crystal & space group & system & measured & theory & remark & result \\
\hline
rutile VO2 & P42/mnm & (100) surface, 6.9 Å film & - & PBE & - & density of states within about 0.2 eV of the Fermi level 0.412 states/eV per atom; spin polarisation near the Fermi level 95.70 %; largest spin moment on one atom 1.486 μB \\
tetragonal CuPbO2 & P4mm & 2D form, 1 monolayer & - & rev-vdW-DF2 & - & mean distance to the nearest neighbour 2.049 Å; height between the outermost atoms 1.634 Å; lattice constant a 3.856 Å \\
YVAl6 & I4mm & (100) surface, 10.0 Å film & - & PBEsol & - & density of states within about 0.2 eV of the Fermi level 0.545 states/eV per atom \\
trigonal MgHgSe2 & P3m1 & Sb substituting for Se (next to 1 Hg and 3 Mg), 12.5% Sb doping & - & AM05 & doubtful: the moment doesn't fit the electron count, so bands are partly filled on this k-mesh & net spin moment of the cell 0.579 μB; largest spin moment on one atom 0.291 μB \\
monoclinic Pt3TeSSe4 & Cm & neutral S antisite on the Se site (site 4 of 4), pure-element reservoirs, 27-atom supercell & - & PBEsol & - & defect formation energy 0.05 eV \\
GaAlS3 & Cm & - & - & PET-MAD-S 1.6 (machine-learned potential) & - & shear modulus (Hill average) 36.87 GPa; Young's modulus (Hill average) 95.38 GPa; Poisson's ratio (Hill average) 0.294; longitudinal speed of sound in a polycrystal 6.132 km/s; transverse speed of sound in a polycrystal 3.315 km/s; elastic Debye temperature 412.1 K \\
(11-20) rhombohedral Pb3Si5 surface & R3m & 4.3 Å thick film & - & PBE & - & mean distance to the nearest neighbour 2.507 Å; distance between the film's outermost nuclei 3.475 Å; shortest distance between two atoms 2.276 Å \\
ScInN2 & P2/m & - & - & LDA & doubtful: it includes the strain energy of another functional's geometry & energy of formation -1.18 eV per atom \\
trigonal silver gallate & P3m1 & neutral Ga antisite on the Ag site, 36-site supercell & - & LDA & - & mean outward shift of the defect site's first shell of neighbours -0.308 Å; largest shift of a host atom 0.530 Å \\
(100) monoclinic Au3CuSn4 surface & C2/m & 16.1 Å thick film & - & PBE & - & work function 4.50 eV \\
trigonal chromic chloride & P3212 & - & CrCl3 (rhombohedral low-temperature phase, R-3): saturation moment per atom 0.75 μB (in a saturating field, 2 K, magnetization) & rev-vdW-DF2 & - & net moment 0.75 μB per atom \\
(100) monoclinic niobium diphosphide surface & C2/m & 11.6 Å thick film & - & LDA & doubtful: it includes the strain energy of another functional's geometry & surface energy 2.49 J/m² \\
TaAg & P4/nmm & (001) surface, 18.1 Å film & - & r2SCAN & - & mean distance to the nearest neighbour 2.796 Å; distance between the film's outermost nuclei 16.64 Å; shortest distance between two atoms 2.778 Å \\
(010) monoclinic Si3Ge surface & Cc & d_slab = 13.4 Å, hydrogen termination & - & PBEsol & doubtful & work function 4.14 eV \\
alpha-germanium(II) selenide & - & - & band gap 1.0 eV (single crystal, optical absorption) & rev-vdW-DF2 & - & calculated band gap 0.64 eV \\
monoclinic GaAlN2 & Cm & neutral Ga vacancy (site 2 of 3), pure-element reservoirs, 36-atom supercell & - & PBE & doubtful: it includes the strain energy of another functional's geometry & defect formation energy 7.24 eV \\
rhombohedral InGaMgO4 & R3m & neutral Mg self-interstitial, 28-site supercell & - & LDA & - & calculated widest gap near the Fermi level 1.760 eV; calculated gap between filled and empty levels 0.000 eV \\
Hf2ZrSeS5 & - & 2D form & - & PBE & - & electron affinity 5.14 eV \\
rhombohedral ZrTiN2 & R-3m & neutral Zr antisite on the Ti site, 28-site supercell & - & PBEsol & - & density of states within about 0.4 eV of the Fermi level 0.378 states/eV per atom \\
(010) orthorhombic GeSiO4 surface & Cmmm & 12.3 Å thick film & - & PBEsol+D3 & doubtful: it includes the strain energy of another functional's geometry & surface energy 1.43 J/m² \\
hafnium chloronitride & - & 2D form & - & PBE & - & calculated widest gap near the Fermi level 2.364 eV; calculated gap between filled and empty levels 2.364 eV \\
monoclinic WMo3Se2Te6 & Pm & 2D form, 2 monolayers & - & r2SCAN & doubtful & work function 4.94 eV \\
(010) orthorhombic HfZrTiN3 surface & Imm2 & 8.9 Å thick film & - & PBEsol & - & density of states within about 0.2 eV of the Fermi level 0.451 states/eV per atom \\
trigonal W4SSe7 & P3m1 & neutral Se vacancy (site 6 of 7), 36-site supercell & - & PBE+D3(BJ) & - & mean outward shift of the defect site's first shell of neighbours -0.055 Å; largest shift of a host atom 0.061 Å \\